{"compound": "LiBaI3", "space_group": "Cmcm", "method": "DFT-r2SCAN", "formation energy with respect to competing phases [meV per atom]": 9}
{"compound": "IrTe6Cl3", "space_group": "R-3c", "system": "gap: HSE06, wavelength: 589, thickness: 500", "method": "PBE with spin-orbit coupling, by independent particles and with the shift to HSE06's gap", "independent-particle electronic dielectric constant ε∞ with SOC": 10.59}
{"compound": "SrCoPH", "space_group": "P4/nmm", "method": "PBEsol+DMFT at 600 K with a fixed double counting, paramagnetic", "DMFT-calculated electronic gap of the paramagnet [eV]": 0.0, "correlation-induced mass enhancement calculated with DMFT": 1.5, "DMFT Sommerfeld coefficient per mole of formula units [mJ/(mol K²)]": 9.0, "largest single-axis instantaneous local moment from dynamical mean-field theory [μB]": 1.41, "largest long-lived local moment of the paramagnet along a single axis from dynamical mean-field theory [μB]": 0.3}
{"compound": "KInTe2", "space_group": "I4/mcm", "method": "r²SCAN+rVV10", "ρ [g/cm3]": 5.01, "formation energy with respect to competing phases [meV per atom]": -95, "cohesive energy Ec [eV per atom]": 3.03}
{"compound": "K2InIO6", "space_group": "Fm-3m", "method": "DFT-PBE", "total magnetic moment per atom [Bohr magnetons per atom]": 0.0}
{"compound": "BaHgZn", "space_group": "P63/mmc", "system": "no spin", "method": "DFT-r2SCAN", "ρ [g/cm3]": 7.39, "cohesive energy Ec [eV per atom]": 1.73, "density of states at the Fermi level [per eV per atom]": 0.662}
{"compound": "ordered Ga0.6Al0.4As", "space_group": "C2", "method": "DFT-r2SCAN", "total magnetic moment per atom [Bohr magnetons per atom]": 0.0}
{"compound": "LiCa4C6N3", "space_group": "R3m", "method": "DFT-r2SCAN", "theoretical energy band gap [eV]": 2.3}
{"compound": "CaRu2Ge2", "space_group": "I4/mmm", "method": "DFT-r2SCAN", "ρ [g/cm3]": 7.13, "cohesive energy Ec [eV per atom]": 5.05, "density of states at the Fermi level [per eV per atom]": 0.38}
{"compound": "La4O4Se3", "space_group": "Amm2", "method": "a Pourbaix diagram (r²SCAN, with tabulated energies of ions and oxides)", "maximum fraction of atoms other than O and H dissolved or released as gas at pH 7 between −0.7 and 0.7 V [%]": 100, "volume ratio of oxygen-containing solid products to the parent phase at its least stable potential between −0.7 and 0.7 V at pH 7": 0.0, "worst-case Pourbaix instability (pH = 7, E = −0.7 to 0.7 V) [eV per atom]": 0.53}
{"compound": "ZrPdAs", "space_group": "P-62m", "system": "no spin", "measured": "ZrPdAs (Pmmn): volume 16.72 Å³/atom (diffraction)", "method": "DFT-r2SCAN", "volume [Å³ per atom]": 17}
{"compound": "Lu2B4O8(C2O4)", "space_group": "C2", "method": "DD-r²SCANH with spin-orbit coupling", "minimum direct energy gap less the fundamental gap with the dielectric-dependent hybrid DD-r²SCANH [eV]": 0.09}
{"compound": "Na2VTeO6", "space_group": "Ima2", "method": "DFT-HSE06", "theoretical energy band gap [eV]": 3.1}
{"compound": "Sc2WO5", "space_group": "C2/c", "method": "r²SCAN+U", "total magnetic moment per atom [Bohr magnetons per atom]": 0.2}
{"compound": "CsTaF6", "space_group": "Fm-3m", "method": "DFT-PBE", "volume [Å³ per atom]": 31}
{"compound": "LaGdO3", "space_group": "P3m1", "method": "r²SCAN+rVV10", "total magnetic moment per atom [Bohr magnetons per atom]": 0.0}
{"compound": "NbO2", "space_group": "P21/c", "measured": "Nb2O4 (I41/a): formation enthalpy -387.8 kcal/mol (298 K)", "method": "DFT-PBE", "formation energy per atom [eV per atom]": -2.5}
{"compound": "TmAg4Zn", "space_group": "Cmc21", "method": "PBEsol with Hubbard-I f levels", "theoretical Hubbard-I band gap, where it vanishes or is determined by a 4f level [eV]": 0.0}
{"compound": "Li2SmTl4", "space_group": "Pmma", "method": "DFT-r2SCAN", "volume [Å³ per atom]": 24}
{"compound": "TlSr2NiO5", "space_group": "Ima2", "method": "r²SCAN+U", "formation energy per atom [eV per atom]": -1.8}
{"compound": "KCo2O4", "space_group": "P21/m", "system": "double counting: following, kelvin: 600", "method": "PBEsol+DMFT at 600 K", "proportion of states on the magnetic ions at the poorer edge of the DMFT band gap, defined as 0 if the gap is absent or set by a broad band [%]": 63}
{"compound": "Ti2Mn4Au3", "space_group": "P4/nmm", "method": "DFT-r2SCAN", "maximum on-site magnetic moment [μB]": 3.99, "spontaneous magnetization [T]": 0.00, "absolute value of the spin polarization at EF [%]": 0.0, "energy of the lowest non-ferromagnetic order relative to the ferromagnetic state [meV per magnetic atom]": -334}
{"compound": "CsBaRuO4", "space_group": "P4/nmm", "method": "DFT-r2SCAN", "maximum on-site magnetic moment [μB]": 1.26, "spontaneous magnetization [T]": 0.00, "energy of the lowest non-ferromagnetic order relative to the ferromagnetic state [meV per magnetic atom]": -75}
{"compound": "Cs2ThCl6", "space_group": "P-3m1", "measured": "formation enthalpy -508.7 kcal/mol (298 K, solution calorimetry)", "method": "DFT-PBE", "formation energy per atom [eV per atom]": -2.2}
{"compound": "Tl2InBr3", "space_group": "Amm2", "method": "r²SCAN+rVV10", "ρ [g/cm3]": 6.54, "cohesive energy Ec [eV per atom]": 2.84}
{"compound": "ThSeS", "space_group": "Pnma", "method": "DFT-HSE06", "theoretical minimum direct band gap [eV]": 1.16}
{"compound": "LiCuO2", "space_group": "C2/m", "method": "DFT-HSE06", "theoretical energy band gap [eV]": 2.4}
{"compound": "Cs2BaSrBi2", "space_group": "P4/nmm", "method": "DFT-HSE06", "theoretical minimum direct band gap [eV]": 1.14}
{"compound": "C5H2NCl5", "space_group": "P1", "method": "r²SCAN+rVV10", "volume [Å³ per atom]": 18}
{"compound": "LaSbOSe2", "space_group": "P2/c", "system": "start: r²SCAN", "measured": "LaSbOSe2 (P4/nmm): band gap 1.0 eV (powder, diffuse reflectance)", "method": "GW (G₀W₀@r²SCAN)", "theoretical energy band gap [eV]": 1.2}
{"compound": "Si2Te3", "space_group": "P-31m", "method": "r²SCAN+rVV10", "volume [Å³ per atom]": 33}
{"compound": "Sr5Co2Fe2O11", "space_group": "I4/mmm", "method": "DFT-r2SCAN", "total magnetic moment per atom [Bohr magnetons per atom]": 0.0}